Computed values

EAM (force field) gives Fe2Co7Pt in P3m1 a compression modulus of 174 GPa.
Experiment gives CuGaO2 (delafossite, R-3m) a bulk modulus of 202 GPa (powder). vdW-DF2 predicts that 2H delafossite CuGaO2 has a compression modulus of 118 GPa.
PET-MAD-S 1.6 (machine-learned potential) gives TiSn3S7Te in R3m a compression modulus of 46 GPa.
PET-OMat-S+D3(BJ) (machine-learned potential) gives Na2CdSe2 in Ibam a compression modulus of 27 GPa.